Computed values

Within MS-PBEl, tetragonal YHf4Mn5 (space group No. 123) is found to have a magnetic moment of 0.68 Bohr magnetons per atom.

monoclinic GdNbSe4 (space group No. 15) was studied in DFT (PBEsol), where its magnetic moment equals 1.17 Bohr magnetons per atom.

hexagonal BaAl2Fe2O7 (space group No. 176) (P = 4.5 GPa) was studied in DFT (PBEsol), where its magnetic moment equals 0.83 Bohr magnetons per atom.

AgNiF4 (space group P21/c) (spins up-up-down-down) was studied in BEEF-vdW, where its magnetic moment equals 0.00 Bohr magnetons per atom.

Within PBEsol+SOC, NpP (space group Fm-3m) is found to have a magnetic moment of 1.48 Bohr magnetons per atom.

cubic Mo3Fe (space group No. 223) was studied in DFT-LDA, where its magnetic moment equals 0.00 Bohr magnetons per atom.

trigonal SrOsFeO6 (space group No. 162) was studied in SOGGA11 (remark: not the ground state), where its magnetic moment equals 0.31 Bohr magnetons per atom.

Within HSE06 hybrid DFT, monoclinic GeCu2O4 (space group No. 15) is found to have a magnetic moment of 0.00 Bohr magnetons per atom.

Within DFT (PBEsol), CeSn (space group Cmcm) (on the lattice of CeGa) is found to have a magnetic moment of 0.20 Bohr magnetons per atom.

Within DFT-LDA, orthorhombic CuFeCoSnGe (space group No. 51) (spiral magnetic structure, 90° turn angle) is found to have a magnetic moment of 0.00 Bohr magnetons per atom.

monoclinic Cr2MnFeO6 (space group No. 15) was studied in PBE+U, where its magnetic moment equals 0.30 Bohr magnetons per atom.

Within DFT (PBEsol), FePd4Zn (space group P4/mmm) (+1.2% shear strain between [110] and [001]) (remark: not the ground state) is found to have a magnetic moment of 0.00 Bohr magnetons per atom.

orthorhombic Fe3Pt2PdNi6 (space group No. 25) (P = 5 GPa) was studied in r2SCAN-L, where its magnetic moment equals 1.18 Bohr magnetons per atom.

Within v2-sregTM, orthorhombic V2TiWS8 (space group No. 25) is found to have a magnetic moment of 0.12 Bohr magnetons per atom.

Within r2SCAN meta-GGA, triclinic FeRh2S4 (space group No. 2) (-1% [001] uniaxial strain) is found to have a magnetic moment of 0.00 Bohr magnetons per atom.

Within DFT-LDA, tetragonal CrO (space group No. 131) (biaxial ε∥ = -2.4%, (001) plane) is found to have a magnetic moment of 0.00 Bohr magnetons per atom.

Within PBEsol+SOC, hexagonal Fe6GaSi (space group No. 187) is found to have a magnetic moment of 1.51 Bohr magnetons per atom.

Within PBEsol+SOC, hexagonal TiCr2AlC2 (space group No. 194) is found to have a magnetic moment of 0.31 Bohr magnetons per atom.

Within mBEEF, monoclinic NiWO4 (space group No. 13) (under uniaxial strain of +4.5% in the [010] direction, other dimensions fixed) is found to have a magnetic moment of 0.33 Bohr magnetons per atom.

orthorhombic WCrNi6 (space group No. 25) was studied in vdW-DF2, where its magnetic moment equals 0.00 Bohr magnetons per atom.

Within SOGGA, tetragonal MnGaGe (space group No. 129) (biaxial ε∥ = -1%, (001) plane) is found to have a magnetic moment of 0.58 Bohr magnetons per atom. Experimentally, unstrained MnGaGe (Cu2Sb type, P4/nmm) has a saturation moment per atom of 0.553 μB.

Within DFT (PBEsol), cubic Co3Si (space group No. 225) is found to have a magnetic moment of 0.94 Bohr magnetons per atom.

Within r2SCAN meta-GGA, Eu6FeCoC8 (space group P-1) is found to have a magnetic moment of 2.70 Bohr magnetons per atom.

trigonal Cd2EuSb2 (space group No. 164) was studied in r2SCAN meta-GGA, where its magnetic moment equals 1.39 Bohr magnetons per atom. In experiments on Cd2EuSb2 (P-3m1), the saturation moment per atom is 1.39 μB (trigonal layered, CaAl2Si2 type, single crystal, 1.8 K, SQUID magnetization).

Within DFT-LDA, cubic Cr4AgHgSe8 (space group No. 216) is found to have a magnetic moment of 0.79 Bohr magnetons per atom.

Within HSE06 hybrid DFT, orthorhombic Ni3Co2 (space group No. 65) is found to have a magnetic moment of 1.27 Bohr magnetons per atom.

Within r2SCAN meta-GGA, tetragonal Rh5Co (space group No. 123) (remark: doubtful) is found to have a magnetic moment of 0.00 Bohr magnetons per atom.

tetragonal CrPt4Ni3 (space group No. 139) (under uniaxial strain of -3.6% in the [001] direction, other dimensions fixed) was studied in r2SCAN meta-GGA, where its magnetic moment equals 0.78 Bohr magnetons per atom.

orthorhombic CoGeO3 (space group No. 63) was studied in r2SCAN meta-GGA (remark: not the ground state), where its magnetic moment equals 0.60 Bohr magnetons per atom.

cubic CrCo2Ge (space group No. 225) was studied in r2SCAN meta-GGA, where its magnetic moment equals 1.00 Bohr magnetons per atom.

orthorhombic V2SSe3 (space group No. 31) was studied in r2SCAN meta-GGA, where its magnetic moment equals 0.36 Bohr magnetons per atom.

trigonal InMnVF6 (space group No. 149) was studied in MS-B86bl, where its magnetic moment equals 0.78 Bohr magnetons per atom.